Calculated properties

gamma-N4Sn3 (structure from r2SCAN relaxation) was studied in G0W0 from r2SCAN, plus r2SCAN's shift by spin-orbit coupling, where its calculated least direct gap equals 1.58 eV. Experiment gives N4Sn3 (Fd-3m) a band gap of 1.6 eV (powder, soft X-ray absorption and emission spectroscopy).
BaFeF4 in Cmc21 was studied in RPBE (remark: in its own antiferromagnetic order), where its net moment equals 0.00 μB/atom.
Within G0W0 from PBE, Pb3(B3O7)(NO3) in Pnma (on the r2SCAN structure) is found to have a calculated least direct gap of 5.57 eV.
AlB2-type MgB2 in P6/mmm was studied in RPBE (remark: the same as without the splitting, since it is a metal in RPBE), where its highest phonon at Γ with LO-TO splitting equals 677 cm⁻¹.
Within revTPSS, cubic B6Ce in Pm-3m is found to have a volume of 9.8 Å³/atom. Measurements on it find a volume of 10.11 Å³/atom (100 K, diffraction).
Mg48Si34O85(OH)62 in Pm was studied in r2SCANh, where its lattice constant a equals 7.262 Å, its lattice constant b equals 9.218 Å, its lattice constant c equals 43.315 Å and its cell angle β equals 91.34 degrees.
Ti3SiC2 in P63/mmc was studied in MS2, where its net moment equals 0.00 μB/atom.
triclinic AgBiP2S6 in P-1 was studied in optB88-vdW, where its calculated band gap equals 1.10 eV. In the lab, it shows a band gap of 1.7 eV (powder, 295 K, diffuse reflectance).
Within r2SCAN+D3, wolframite-type MgMoO4 in P2/c is found to have an energy of formation of -2.50 eV/atom. As measured, MgMoO4 (monoclinic, C2/m) has a formation enthalpy of -2.419 eV/atom (298 K).
Within HSE06+D3, spinel CdCr2O4 in Fd-3m is found to have a calculated least direct gap of 4.35 eV.
KNb3O8 in Cmcm was studied in revPBE+D3, where its energy of formation equals -2.50 eV/atom.
Within HSE06+D3, 3R-Cl2Zr in R3m is found to have an energy of formation of -1.94 eV/atom. In the lab, Cl2Zr (phase not stated) shows a formation enthalpy of -120 kcal/mol, or -1.73 eV/atom (single crystal, 298.15 K).
Within vdW-DF3-opt2, rhombohedral Bi is found to have a volume of 35.6 Å³/atom. As measured, it has a volume of 35.38 Å³/atom (diffraction).
A15 Ti3Ir in Pm-3n was studied in PBE, where its net moment equals 0.00 μB/atom.
helvite (Be3Mn4O12SSi3) was studied in BEEF-vdW (remark: in its own antiferromagnetic order), where its net moment equals 0.00 μB/atom.
trigonal I3Sb was studied in AM05 (remark: it relaxed far from the starting structure), where its lattice constant a equals 7.601 Å and its lattice constant c equals 36.541 Å. As measured, it has a = 7.505, c = 20.966 Å (rhombohedral, 300 K, hexagonal setting, synchrotron powder XRD).
Within HSE06, demicheleite-(Cl) (BiClS) (remark: it relaxed far from the starting structure) is found to have a volume of 28.9 Å³/atom. Measurements on BiClS (Pnma) find a volume of 25.33 Å³/atom (diffraction).
Within r2SCAN0, hexagonal Sn3Zr5 in P63/mcm is found to have a volume of 22.5 Å³/atom.
gamma-Ge3N4 in Fd-3m was studied in r2SCANh, where its calculated least direct gap equals 3.48 eV.
Within PBE+D3, 1T-NiTe2 (remark: D3 may have made this false) is found to have an energy of formation of -0.26 eV/atom. When it is measured, the formation enthalpy is -21 kcal/mol (298 K).
orthorhombic CaO3Zr was studied in r2SCAN+D4, where its isotropic shear modulus equals 94.5 GPa, its isotropic Young's modulus equals 238 GPa, its isotropic Poisson's ratio equals 0.260, its elastic constant C11 equals 315 GPa, its elastic constant C12 equals 91.9 GPa and its elastic constant C13 equals 120 GPa. In experiments on CaO3Zr (Pnma), the Young's modulus is 180 GPa (ceramic).
monoclinic MnPS3 in C2/m was studied in OFR2, where its lattice constant a equals 5.992 Å, its lattice constant b equals 10.402 Å, its lattice constant c equals 6.920 Å and its cell angle β equals 106.74 degrees. In the lab, it shows a = 6.078, b = 10.533, c = 6.789 Å (monoclinic layered, single crystal, single-crystal XRD, on the paper's own axes).
triclinic In2O16Rb2Te6 in P-1 was studied in rVV10, where its lattice constant a equals 5.841 Å, its lattice constant b equals 7.620 Å, its lattice constant c equals 11.246 Å, its cell angle α equals 80.43 degrees, its cell angle β equals 89.29 degrees and its cell angle γ equals 69.04 degrees.
orthorhombic KO6Te2Y in Pnma was studied in HSE06, where its lattice constant a equals 13.744 Å, its lattice constant b equals 5.994 Å and its lattice constant c equals 8.839 Å. As measured, it has a = 13.563, b = 5.991, c = 8.56 Å (298 K, diffraction, on the paper's own axes).
K2Cd(CN)4 in Fd-3m was studied in vdW-DF3-opt2, where its lattice constant a equals 12.773 Å. When it is measured, a = 12.84 Å (spinel).
roquesite (CuInS2) was studied in revTPSS, where its energy of formation equals -0.40 eV/atom. When it is measured, the formation enthalpy is -221.7 kJ/mol, or -0.5744 eV/atom.
orthorhombic Cu2RbS4V in Ama2 (structure from r2SCAN relaxation) was studied in an optimally tuned hybrid with spin-orbit coupling, where its calculated band gap equals 2.52 eV. Experiment gives it a band gap of 1.45 eV (optical measurement).
hcp Mg was studied in vdW-DF-cx, where its isotropic shear modulus equals 18.1 GPa, its isotropic Young's modulus equals 46.4 GPa, its isotropic Poisson's ratio equals 0.280, its elastic constant C11 equals 60.3 GPa, its elastic constant C12 equals 27.1 GPa and its elastic constant C13 equals 19.8 GPa. When it is measured, the shear modulus is 17 GPa (hcp), the Young's modulus is 43.6 GPa, the Poisson's ratio is 0.291 (A3, 298 K), the C11 is 59 GPa (hexagonal, single crystal, 298 K, adiabatic), the C12 is 25.61 GPa (single crystal, 298 K) and the C13 is 21.7 GPa (experimental value quoted from the AIP Handbook).
Within HSE06, tetragonal Ba2GdNbO6 in I4/m is found to have a calculated band gap of 4.59 eV.
Within r2SCANh, monoclinic B4C in Cm is found to have a calculated band gap of 3.80 eV. Experimentally, B4C (icosahedral, R-3m) has a band gap of 2.0 eV.
orthorhombic Ag2O2Pd in Immm was studied in PBE0, where its calculated least direct gap equals 2.97 eV.
Within r2SCAN+rVV10, FeBr2 in P-3m1 is found to have a calculated least direct gap of 0.79 eV.